Calculated properties

| Formula | Symmetry | Case | Theory | Remark | Result | measured |
|---|---|---|---|---|---|---|
| NaFeO6I | P312, #149 | - | HSE | - | mean electron effective mass 1.89 electron masses | - |
| ordered KSbSe0.5Te1.5 | P1, #1 | Te-site Br (site 2 of 3), 1 in 12 | LDA | - | calculated widest gap near the Fermi level 0.456 eV; calculated gap between filled and empty levels 0.000 eV | - |
| PtSnTe(100) surface | Pca2_1, #29 | 6.5 Å film | BEEF-vdW | - | calculated band gap 0.00 eV | - |
| ScCu2Al3 | P6/mmm, #191 | - | GGA-PBEsol | - | density of states within about 0.4 eV of the Fermi level 0.319 states/eV per atom | - |
| orthorhombic SrCuO2 | - | - | PBEsol+DMFT | - | largest lasting moment of a d shell in the paramagnet 0.794 μB; largest instantaneous moment of a d shell 0.922 μB | - |
| AlBr4 | P-1, #2 | neutral interstitial Li atom, 30-atom cell | r2SCAN+rVV10 | - | net spin moment of the cell 1 μB; largest spin moment on one atom 0.381 μB | - |
| HgZn2Te3 | Pm, #6 | Zn-site Ga (site 4 of 4), 1 in 8 | PBEsol+D3 | doubtful: it includes the strain energy of another functional's geometry | substitution energy 0.30 eV | - |
| PdS(11-20) surface | P6_3/mmc, #194 | 7.2 Å film | LDA | - | density of states within about 0.2 eV of the Fermi level 0.556 states/eV per atom | - |
| LiYCu2P2(10-10) surface | P-3m1, #164 | 3.4 Å film | r²SCAN | - | density of states within about 0.2 eV of the Fermi level 0.253 states/eV per atom | - |
| Hf2MnRh | - | (110) film, about 9 Å thick, with Cu for the outermost Mn | GGA-PBEsol | - | work function 4.08 eV | - |
| ScZrZn2 | Fm-3m, #225 | - | TM | - | density of states within about 0.4 eV of the Fermi level 0.808 states/eV per atom | - |
| Ti7Cu3Al4 | P4mm, #99 | Al-site Sn (site 2 of 4), 25% Sn | r²SCAN | - | density of states within about 0.4 eV of the Fermi level 0.942 states/eV per atom | - |
| ScInS3 | - | Sc-site Zr in a sheet, 1 in 4 | LDA | doubtful | work function 5.09 eV | - |
| rock-salt SrO | - | Sr-site Pb, 1 in 16 | DD-RSH-CAM | - | calculated widest gap near the Fermi level 4.842 eV; calculated gap between filled and empty levels 4.842 eV | undoped SrO (Fm-3m): band gap 5.77 eV |
| RbTiSe2(001) surface | C2/c, #15 | 8.3 Å film | GAM | doubtful: it includes the strain energy of another functional's geometry | surface energy 0.48 J/m² | - |
| V3WCr | C2/m | (110) surface, 8.7 Å film | GGA-PBEsol | - | density of states within about 0.2 eV of the Fermi level 1.097 states/eV per atom | - |
| Rb2TcBr2I4(110) surface | C2/m, #12 | 12.3 Å film | HISS | doubtful: it includes the strain energy of another functional's geometry | surface energy 0.04 J/m² | - |
| beta-TaNO(110) surface | P2_1/c, #14 | 3.5 Å film | HSE12 | - | calculated band gap 3.19 eV | bulk TaNO (P21/c): band gap 2.4 eV (powder, diffuse reflectance) |
| Y5PtTe4 | I4/mmm | (110) surface, 6.0 Å film | BEEF-vdW | - | work function 3.53 eV | - |
| VNbO4(010) surface | Pbcn, #60 | 11.5 Å film | HSE | - | calculated band gap 1.63 eV | - |
| LaPdPb(10-10) surface | P-62m, #189 | 13.4 Å film | vdW-DF3-opt2 | doubtful: it includes the strain energy of another functional's geometry | surface energy 1.15 J/m² | - |
| Pb2Bi2S5 | P-3m1, #164 | - | LDA | - | mean electron effective mass 0.22 electron masses | - |
| Mg3HfTi2N6(010) surface | C2/m, #12 | 9.2 Å film | r²SCAN | - | calculated band gap 1.34 eV | - |
| TiMnCoGe | F-43m, #216 | - | SevenNet-0 (machine-learned potential) | - | lowest optical phonon at the zone centre (negative if imaginary) 94.88 cm⁻¹ | - |